| formula | space group | case | theory | result | experiment |
|---|---|---|---|---|---|
| ScAu3Cl6 | P312 | - | r2SCAN+rVV10 | magnetic moment per atom 0.00 μB per atom | - |
| IrNaS2 | Fd-3m | - | r2SCAN+rVV10 | formation energy -0.84 eV/atom | - |
| YOBr | P4/nmm | - | vdW-DF3-opt2 | calculated density 5.17 g cm⁻³; energy relative to the most stable decomposition products -100 meV per atom | - |
| TeBr2Cl2 | P2/c | gap: G0W0, wavelength: 589, thickness: 500 | G0W0 from r2SCAN | computed G0W0 band gap to which the spectrum is shifted 3.86 eV | - |
| Cd2PdSr6 | P-62m | - | r2SCAN | formation energy -0.28 eV/atom | - |
| MgZn5O6 | Cm | - | HSE06 | computed smallest direct band-gap energy Eg,dir 2.81 eV | - |
| Cu2ICl | P-3m1 | - | r2SCAN+rVV10 | calculated density 5.41 g cm⁻³; energy relative to the most stable decomposition products 70 meV per atom; atomisation energy per atom 3.10 eV/atom | - |
| Ga2Te5 | I4/m | - | HSE06 | computed smallest direct band-gap energy Eg,dir 1.56 eV | Ga2Te5 (I4/m): smallest direct gap 1.36 eV (film, optical absorption corrected for scattering) |
| Bi4Te2S | R-3m | - | r2SCAN+rVV10 | hyperbolic bandwidth 0.00 eV; chroma 5; CIELAB L* 81; CIELAB red–green component -2; b* value -5; solar absorptivity of a planar surface 45 % | - |
| K3BeF5 | I4/mcm | - | r2SCAN+rVV10 | magnetic moment per atom 0.00 μB per atom | - |
| InBa2SbSe5 | Cmc2_1 | - | HSE06+D3 | computed energy gap 1.50 eV | band gap 1.92 eV (powder) |
| CuHoGeCl6 | R3 | - | r2SCAN | calculated density 3.60 g cm⁻³; energy relative to the most stable decomposition products 77 meV per atom | - |
| Sb2S3 | P21/m | - | r2SCAN | static dielectric constant 67.7 | Sb2S3 (stibnite, Pnma): static permittivity 180 (along c, 298 K, eps33, at 1 kHz) |
| ZrBa3O5 | Amm2 | - | HSE06 | computed smallest direct band-gap energy Eg,dir 4.23 eV | - |
| NbICl4 | C2/c | - | r2SCAN+rVV10 | calculated density 3.40 g cm⁻³; energy relative to the most stable decomposition products 65 meV per atom; atomisation energy per atom 3.55 eV/atom | - |
| ε-VO(PO4) | Cc | - | r2SCAN+rVV10 | volume 11.3 Å³/atom | VO(PO4) (Pnma): volume 11.87 Å³/atom (diffraction) |
| TlK3F4 | Pm-3m | - | LDA | calculated density 4.59 g cm⁻³ | - |
| Sr2BeGa2Si | P-6m2 | pair: Ga Si | a learned potential | minimum ΔE_swap for one atom pair (MLIP energies and geometries, no DFT relaxation) 0.45 eV; MLIP energy of the most stable alternative ordering relative to the crystal (smallest cells, or any cell if clearly below the crystal, relaxed with the MLIP but not DFT) 91 meV per atom | - |
| La5LuIn2 | I4/mmm | - | r2SCAN | calculated density 7.19 g cm⁻³; energy relative to the most stable decomposition products 33 meV per atom; atomisation energy per atom 3.95 eV/atom; D(EF) 1.07 per eV per atom | - |
| InLiS2 | Pna2_1 | - | G0W0 with spin-orbit coupling | computed energy gap 3.88 eV | band gap 3.57 eV (orthorhombic, direct) |
| TlCu2S2 | I4/mmm | - | r2SCAN | lowest principal plasma energy 1.83 eV; solar absorptivity of a planar surface 65 %; visible light transmittance of a film 200 nm thick 3 % | - |
| Sn3LiNa2 | I4_1/amd | - | r2SCAN | magnetic moment per atom 0.00 μB per atom | - |
| NiBaSi | Pnma | - | r2SCAN+rVV10 | calculated density 5.12 g cm⁻³; energy relative to the most stable decomposition products 6 meV per atom; atomisation energy per atom 4.51 eV/atom; D(EF) 0.62 per eV per atom | - |
| B2S3 | P21/c | - | r2SCAN+rVV10 with independent particles and HSE06's gap | electronic contribution to the relative permittivity at the independent-particle level 4.78; Abbe number Vd 12.3; polarization anisotropy of the absorption onset 0.12 eV; theoretical maximum solar cell efficiency for a film 500 nm thick 0.9 %; α at λ = 589 nm 0.00 per μm | - |